Within PET-OMat-S+D3(BJ) (machine-learned potential), ordered Mg₀.₅Zn₀.₅HfO₃ [R3] ((112̄0)-plane biaxial strain: -0.5%) is found to have a volume per atom of 11.4 Å³ per atom.
Within SevenNet-l3i5+D3(BJ) (machine-learned potential), Al2SeS [P-6m2] is found to have a volume per atom of 22.7 Å³ per atom.
Within PET-OMat-S (machine-learned potential), CsSn₂Cl₅ (cesium tin chloride) [I4/mcm] is found to have a volume per atom of 33.0 Å³ per atom. Experimentally, it has a volume of 30.91 Å³/atom (diffraction).
Within DFT (r2SCAN), wurtzite GaAs [P63mc] is found to have a volume per atom of 22.8 Å³ per atom. Measurements on GaAs (F-43m) find a volume of 22.59 Å³/atom (diffraction).
BaSrNb4O12 [P2/m] was studied in DFT (PBEsol), where its volume per atom equals 14.8 Å³ per atom.
Within WC, ordered CdS₀.₅Te₀.₅ [P4̄m2] ((110)-plane biaxial strain: +1.5%) is found to have a volume per atom of 29.6 Å³ per atom.
Within DFT (PBE), SmCo₉Si₂ (samarium cobalt silicide) [I4₁/amd] is found to have a volume per atom of 12.3 Å³ per atom. Experiment gives it a volume of 12.49 Å³/atom (diffraction).
ordered Cs₀.₅Rb₀.₅BaCl₃ [P4/mmm] was studied in DFT (PBE), where its volume per atom equals 44.8 Å³ per atom.
Within DFT (PBEsol), the Ni-Cu-Sn compound Ni₃Cu₃Sn₂ [R3m] is found to have a volume per atom of 13.1 Å³ per atom.
ordered Mg₀.₇₅Zn₀.₂₅O [R3̄m] was studied in SevenNet-0 (machine-learned potential), where its volume per atom equals 9.8 Å³ per atom.
Within DFT (PBEsol), K₂Br₃ (potassium bromide) [R3̄c] is found to have a volume per atom of 34.6 Å³ per atom.
Within DFT (PBEsol), InGa₂Sb₃ (indium gallium antimonide) [Imm2] ((001)-plane biaxial strain: +2%) is found to have a volume per atom of 31.1 Å³ per atom.
AlB₃N₄ [Imm2] (at a pressure of 4.5 GPa) was studied in GFN1-xTB (tight binding), where its volume per atom equals 9.3 Å³ per atom.
Within vdW-DF-C09, α-Si₃N₄ is found to have a volume per atom of 10.7 Å³ per atom. Experiment gives Si3N4 (P31c) a volume of 10.49 Å³/atom (diffraction).
Within PET-OMat-S (machine-learned potential), spinel Lu₂CdSe₄ is found to have a volume per atom of 28.2 Å³ per atom.
Within DFT (PBEsol), SnCd3Se2Te2 [C2/m] (+1% biaxial strain in the (001) plane) is found to have a volume per atom of 25.8 Å³ per atom.
Within PBE+D3(BJ), YF₃ (yttrium fluoride) [Immm] is found to have a volume per atom of 14.9 Å³ per atom. In the lab, YF3 (Pnma) shows a volume of 11.96 Å³/atom (diffraction).
defect chalcopyrite CdGa₂Se₄ [I4̄] was studied in DFT (PBE), where its volume per atom equals 27.0 Å³ per atom. Experiment gives it a volume of 25.28 Å³/atom (diffraction).
IrSi₂ (iridium silicide) [Fm3̄m] (uniaxially strained by -1.2% along [001]) was studied in DFT (PBEsol), where its volume per atom equals 15.2 Å³ per atom.
PbGe₂SnTe₅ [P3m1] (ordered P3m1 structure with 40% unlike-atom pairs) was studied in rev-vdW-DF2, where its volume per atom equals 30.3 Å³ per atom.
Within DFT (PBEsol), GeSiO4 [P21212] (+2.4% biaxial strain in the (100) plane) is found to have a volume per atom of 8.7 Å³ per atom.
Within WC, NaCl-type LaS is found to have a volume per atom of 24.6 Å³ per atom. In experiments on it, the volume is 25.08 Å³/atom (diffraction).
the Pr-Mn-Co compound PrMnCo [Ima2] was studied in DFT (PBE), where its volume per atom equals 15.9 Å³ per atom.
Ta₃Nb₄N₇ (tantalum niobium nitride) [I4/mmm] ((001)-plane biaxial strain: -2%) was studied in MACE-MPA-0 (machine-learned potential), where its volume per atom equals 10.9 Å³ per atom.
HfZr3O8 [P4/mmm] (at 5 GPa) was studied in SevenNet-0 (machine-learned potential), where its volume per atom equals 11.0 Å³ per atom.
ordered MoS₀.₇₅SeTe₀.₂₅ [Cm] (uniaxially strained by -1.6% along [010]) was studied in PET-MAD-S 1.6+D3(BJ) (machine-learned potential), where its volume per atom equals 20.0 Å³ per atom.
TmScNiSi₂ (thulium scandium nickel silicide) [C2/m] was studied in DFT (PBE), where its volume per atom equals 17.2 Å³ per atom.
HfSSe [P3m1] ((0001)-plane biaxial strain: -2.4%) was studied in PBE+D3(BJ), where its volume per atom equals 22.0 Å³ per atom.
Within SevenNet-l3i5 (machine-learned potential), Mg₂YTaO₆ (magnesium yttrium tantalum oxide) [P4/mmm] is found to have a volume per atom of 14.1 Å³ per atom.
TiMoS₄ (titanium molybdenum sulfide) [P6̄m2] was studied in PBE+D3(BJ), where its volume per atom equals 17.7 Å³ per atom.
Within DFT (r2SCAN), ScAlIn₂O₆ (scandium aluminum indium oxide) [R3] is found to have a volume per atom of 11.3 Å³ per atom.
Within DFT (PBEsol), Ag₄TiSe₂S₂ [P4̄2₁m] is found to have a volume per atom of 22.2 Å³ per atom.